First-principles data

With DFT-LDA, we obtain for a (001)-oriented orthorhombic MoTi$_{2}$C$_{3}$ surface in Pnma (4.6 Å film) (remark: doubtful) a density of states N(E) averaged over approximately E$_{F}$ ± 0.2 eV of 0.631 states/eV per atom.

With r²SCAN+SOC, we obtain for a (111)-oriented cubic CeO$_{2}$ surface (9.3 Å film) an ionization energy of 6.54 eV. When CeO2 (Fm-3m) is measured, the ionisation energy is 7.7 eV (film, (111) face, photoelectron spectroscopy).

With DFT-LDA, we obtain for H$_\text{i}^{0}$ in tetragonal AlCuV in I4mm (27-atom cell, from the pure elements) (remark: doubtful: it includes the strain energy of another functional's geometry) a defect formation energy of -0.40 eV.

With r2SCAN meta-GGA, we obtain for V$_\text{Sc}^{0}$ (next to 2 Ge, 6 Ru and 6 Sc) in orthorhombic Ru$_{5}$Sc$_{6}$Ge in Immm (24-atom cell, from the pure elements) a defect formation energy of 2.88 eV.